{"formula": "HfO6PbSnSr", "sg": "Pmmm", "case": "P = 3 GPa", "xc": "DFT (PBE)", "longest distance from O to its first shell of neighbours [Å]": 2.065, "change in volume [%]": -1.855}
{"formula": "Fe3O6Ti", "sg": "R3", "case": "biaxial ε∥ = +2%, (0001) plane", "xc": "DFT (PBE)", "lattice constant a [Å]": 5.164, "lattice constant c [Å]": 13.76, "density [g/cm³]": 4.884, "mean distance to the nearest neighbour [Å]": 1.952, "shortest distance from Fe to its first shell of neighbours [Å]": 1.962, "longest distance from Fe to its first shell of neighbours [Å]": 2.203}
{"formula": "rock-salt silver bromide", "xc": "GFN1-xTB (tight binding)", "remark": "without LO-TO splitting", "top optical phonon [cm-1]": 65, "experimental value": "highest zone-centre phonon = 79 cm⁻¹ (290 K, far-infrared reflection)"}
{"formula": "Co2HfSi2", "sg": "I4/mmm", "xc": "PET-MAD-S 1.6 (machine-learned potential)", "volume [Å³/atom]": 13.1}
{"formula": "AlCuTi2", "sg": "Pmmm", "xc": "DFT (PBEsol)", "energy of formation [eV/atom]": -0.25}
{"formula": "MnCoGa2", "sg": "P4/mmm", "xc": "DFT (PBEsol)", "density of states within about 0.2 eV of the Fermi level [states/eV per atom]": 0.445, "mean Fermi velocity [10⁵ m/s]": 4.251, "spin polarisation near the Fermi level [%]": -16.49, "largest spin moment on one atom [μB]": 2.356}
{"formula": "PbSi6Sn", "sg": "R3m", "xc": "DFT (PBEsol)", "shear modulus (Hill average) [GPa]": 39.58, "Young's modulus (Hill average) [GPa]": 100.2, "elastic constant C11 [GPa]": 131.8, "elastic constant C12 [GPa]": 47.13, "elastic constant C13 [GPa]": 39.37, "elastic constant C33 [GPa]": 128.2}
{"formula": "In2SeS", "case": "sheet, +4% uniaxial strain in its plane, at right angles to a shortest lattice vector, other dimensions held", "xc": "DFT-LDA", "electron affinity [eV]": 4.94}
{"formula": "Ca2FeO6P", "sg": "Cmc21", "xc": "r2SCAN meta-GGA", "largest spin moment on one atom [μB]": 4.040}
{"formula": "TiSiC2", "sg": "P63mc", "case": "+1.5% biaxial strain in the (0001) plane", "xc": "DFT (PBE)", "lattice constant a [Å]": 3.285, "lattice constant c [Å]": 10.27, "density [g/cm³]": 3.461, "mean distance to the nearest neighbour [Å]": 1.931, "shortest distance from Ti to its first shell of neighbours [Å]": 1.992, "longest distance from Ti to its first shell of neighbours [Å]": 2.122}
{"formula": "Ge4SSe2Te", "sg": "Pm", "case": "+4.5% uniaxial strain along [001], other dimensions held", "xc": "DFT-LDA", "mean electron mass [m_e]": 0.26}
{"formula": "V3SSe2Te3", "case": "sheet", "xc": "DFT (PBEsol)", "net moment [μB/atom]": 0.29}